Simulation summary

Ti4RuAlN2 in P-6m2
functional: r2SCAN+D3(BJ)-ATM
density of states within about 0.2 eV of the Fermi energy: 0.550 states/eV per atom

LaAu5 in P4/mmm
functional: HSE06
density of states within about 0.2 eV of the Fermi energy: 0.259 states/eV per atom

Al5N3As2 in R3m, on the lattice of Ga5N3As2
functional: PBEsol
density of states within about 0.2 eV of the Fermi energy: 0.150 states/eV per atom

MoNi2Al in P6_3/mmc
functional: r2SCAN
density of states within about 0.2 eV of the Fermi energy: 0.874 states/eV per atom

Mg5Ag in R32
functional: r2SCAN
density of states within about 0.2 eV of the Fermi energy: 0.276 states/eV per atom
Drude plasma energy ħω_p averaged over directions: 6.197 eV
ω_p (basal plane): 5.999 eV
intraband plasma energy for polarisation parallel to the c axis: 6.573 eV
(ρλ)_avg over directions: 14.39 10⁻¹⁶ Ω m²
ρ_0λ within the basal plane: 15.10 10⁻¹⁶ Ω m²

PtNi in R-3m, +0.5% biaxial strain parallel to (11-20)
functional: optB86b-vdW
density of states within about 0.2 eV of the Fermi energy: 1.512 states/eV per atom
Fermi velocity averaged over the Fermi surface: 3.228 10⁵ m/s
spin polarization around the Fermi energy: -64.50 %
max. atomic spin moment m_s: 0.756 μB
measured: unstrained Ni0.5Pt0.5 (alloy, Fm-3m): ordered moment = 0.28 μB (for Ni, magnetic diffuse neutron scattering)

NiAs-type CrSe in P6_3/mmc
functional: HSE06
remark: not the ground state
density of states within about 0.2 eV of the Fermi energy: 0.258 states/eV per atom
spin polarization around the Fermi energy: 100 %
max. atomic spin moment m_s: 3.927 μB
measured: ordered moment = 2.9 μB (powder, for Cr, in the basal plane, neutron diffraction)

LaAg2GeSi in I4mm, +1.2% biaxial strain parallel to (001)
functional: r2SCAN-L
density of states within about 0.2 eV of the Fermi energy: 0.274 states/eV per atom
E_strained − E_unstrained: 2.798 meV per atom
average in-plane normal stress (+ tensile, − compressive): 1.556 GPa

HfPdZn4 in P6/mmm
functional: MS2
density of states within about 0.2 eV of the Fermi energy: 0.283 states/eV per atom

NbPdGe in P-62m
functional: optB88-vdW
density of states within about 0.2 eV of the Fermi energy: 0.888 states/eV per atom

Si2MoVN4 in P3m1
functional: LAK
density of states within about 0.2 eV of the Fermi energy: 0.257 states/eV per atom

VFeIrPt in Pmmm
functional: vdW-DF2
remark: doubtful
density of states within about 0.2 eV of the Fermi energy: 0.668 states/eV per atom
Fermi velocity averaged over the Fermi surface: 3.244 10⁵ m/s
spin polarization around the Fermi energy: -70.25 %
max. atomic spin moment m_s: 2.885 μB